Computed values

Calculations on NaLiAl2Se4 (C2221) with GGA-PBEsol yield a lowest ω<sub>opt</sub>(Γ) (< 0 if imaginary) of 21.95 1/cm. Calculations on hexagonal InTe (indium monotelluride) (P6<sub>3</sub>/mmc) with GW (G0W0 from PBE) (remark: doubtful: the step to a band edge, which was taken from another method's bands, may not hold here) yield a calculated band gap of 0.68 eV. As measured, InTe (P63/mmc) has a band gap of 2.1 eV (film, 1 layer, scanning tunnelling spectroscopy). With PET-MAD-S 1.6 (machine-learned potential), we obtain for monoclinic Ir<sub>4</sub>CdAlB<sub>4</sub> (C2/m) a cell volume per atom of 11.9 A^3/atom. Calculations on rhombohedral ScInAl<sub>2</sub>O<sub>6</sub> (R3) (-3% (0001) biaxial strain) with GGA-PBEsol yield a calculated band gap of 3.71 eV. Calculations on anatase (titanium dioxide) (-1.5% (001) biaxial strain) with GGA-PBEsol yield a lattice constant a of 3.716 Å, a cell length c of 9.788 Å, a crystal density of 3.925 g/cm^3, a mean nearest-neighbour (NN) spacing of 1.911 Å, a minimum distance from O to its nearest neighbors of 1.911 Å and a longest center-to-vertex distance in the O coordination polyhedron of 2.001 Å. Measurements on unstrained TiO2 (anatase, I41/amd) find a = 3.79, c = 9.51 Å and a density of 3.9 g/cm³. With SevenNet-l3i5 (machine-learned potential), we obtain for cubic Ga<sub>8</sub>P<sub>7</sub>As (F-43m) a cell volume per atom of 21.1 A^3/atom. Calculations on orthorhombic Sn<sub>2</sub>ZrHfO<sub>6</sub> (Pmm2) (cell parameters taken from Ge<sub>2</sub>ZrHfO<sub>6</sub>) with HSE06@PBE yield a calculated minimum direct band gap of 2.768 eV. Calculations on monoclinic Mg<sub>2</sub>CdZnO<sub>4</sub> (Pm) (-1% (001) biaxial strain) with PBE0@PBE yield a calculated minimum direct band gap of 3.521 eV. Calculations on Ni3Pb2S2 (R-3m) (+3% biaxial strain in the (0001) plane) with HSE06 hybrid DFT yield a calculated band gap of 0.00 eV. Calculations on cubic Ni (nickel) (Im-3m) with GGA-PBEsol yield a crystal density of 9.324 g/cm^3, a mean nearest-neighbour (NN) spacing of 2.386 Å, a lattice constant a of 2.755 Å and a ⟨d⟩ from the Ni site to its 8 NNs of 2.386 Å. In experiments on Ni (bcc, Im-3m), a = 2.82 Å (film, for GaAs(001), epitaxial on GaAs(001), grown at 170 K). In experiments on Ni (fcc, Fm-3m), the density is 8.9 g/cm³ (298 K). Calculations on monoclinic PbMgSSe (Pm) with rev-vdW-DF2 yield a lattice constant a of 4.148 Å, a b lattice parameter of 4.118 Å, a cell length c of 11.61 Å, a crystal density of 5.737 g/cm^3, a mean nearest-neighbour (NN) spacing of 2.746 Å and a conventional unit cell angle β of 90.13 degrees. With PBE+D3(BJ), we obtain for tetragonal Cs<sub>2</sub>HgF<sub>4</sub> (I4/mmm) (-1.5% (001) biaxial strain) a calculated minimum direct band gap of 3.460 eV. With GGA-PBEsol, we obtain for O3-NaRhO2 (R-3m) (+3% biaxial strain in the (0001) plane, other dimensions held) an E(ε) − E(0) of 20.49 meV atom⁻¹ and an average in-plane stress (tensile positive) of 10.05 GPa. Calculations on high quartz (silica) with GGA-PBEsol yield an energy relative to the P41212 phase of 6.94 meV atom⁻¹. Calculations on tetragonal Cd<sub>3</sub>STe<sub>2</sub> (I-4m2) (+2% (100) biaxial strain) with GGA-PBE yield a calculated minimum direct band gap of 0.337 eV. Calculations on orthorhombic Ba<sub>2</sub>LaAu<sub>3</sub>O<sub>7</sub> (Pmmm) (cell parameters taken from Ba<sub>2</sub>LaCu<sub>3</sub>O<sub>7</sub>) with r2SCAN meta-GGA yield a density of states N(E) averaged over approximately E<sub>F</sub> ± 0.4 eV of 0.097 states/eV per atom.